Computed values

Na<sub>6</sub>SbBi in P-6m2, hexagonal, under uniaxial strain of -0.5% in the [1-100] direction / PET-MAD-S 1.6 (machine-learned potential) / wavenumber of the lowest-lying optical phonon at the Brillouin zone centre (negative if imaginary) 36.32 cm^-1
HfNbN<sub>2</sub> in P4/mmm, tetragonal / LDA / mean density of states in a window of roughly ±0.2 eV centred on E<sub>F</sub> 0.420 states/eV per atom / VRH shear modulus G 163.4 GPa / E<sub>VRH</sub> 420.4 GPa / stiffness matrix element C11 526.0 GPa / stiffness matrix element C12 333.7 GPa / stiffness matrix element C13 132.1 GPa
niobium mononitride in I4<sub>1</sub>md, tetragonal / PBE / cell volume per atom 10.9 Å³/atom; vs expt.: NbN (Fm-3m): volume = 10.50 Å³/atom (diffraction)
simple cubic elemental bismuth / LDA / cell volume per atom 32.6 Å³/atom; vs expt.: Bi (R-3m): volume = 35.39 Å³/atom (diffraction)
Y2O3 in P6/mmm, started as P321 / MACE-MPA-0+D3(BJ) (machine-learned potential) / relative energy E<sub>rel</sub> (reference: P-3m1 structure) 210.9 meV atom⁻¹
La<sub>2</sub>Co<sub>3</sub> in Cmce, orthorhombic, -2% (001) biaxial strain / PBEsol / maximum first-shell La–neighbour separation r<sub>max</sub> 3.573 Å / out-of-plane strain ε<sub>⊥</sub> for the (001) orientation 3.194 %
TiCuSb in P6<sub>3</sub>/mmc, hexagonal / SevenNet-l3i5 (machine-learned potential) / formation energy from the elements -0.20 eV/atom
ordered W<sub>0.75</sub>Mo<sub>0.25</sub>S<sub>2</sub> in Imm2, orthorhombic, -0.8% (010) biaxial strain / GFN1-xTB (tight binding) / directionally averaged hole effective mass (harmonic mean) 1.034 m₀
Pb<sub>2</sub>BiTaO<sub>6</sub> in Pmm2, orthorhombic / rev-vdW-DF2 / cell volume per atom 17.0 Å³/atom
ordered Sc<sub>0.75</sub>Al<sub>0.25</sub>N in P4/mmm, tetragonal / r²SCAN / bulk modulus B<sub>0</sub> 217 GPa
tungsten dioxydifluoride in Pmc2<sub>1</sub>, orthorhombic / HSE06@PBE / theoretical energy band gap 3.70 eV
ordered MoSe<sub>1.5</sub>S<sub>0.5</sub>, nanosheet / MS2 (remark: doubtful: it includes the strain energy of another functional's geometry) / formation energy from the elements -0.74 eV/atom
NbTiAl<sub>10</sub> in R-3, rhombohedral / TPSS / theoretical energy band gap 0.00 eV
cesium strontium trifluoride in Pm-3m, cubic / PBE / effective mass of electrons 0.47 m₀
ordered RuGe<sub>0.25</sub>Si<sub>0.75</sub> in R3, rhombohedral / r2SCAN0 (remark: doubtful: the step to a band edge, which was taken from another method's bands, may not hold here) / theoretical energy band gap 1.39 eV
Fe<sub>6</sub>Co<sub>2</sub>PtNi<sub>3</sub> in Pm, monoclinic / SevenNet-0 (machine-learned potential) / bulk modulus B<sub>0</sub> 173 GPa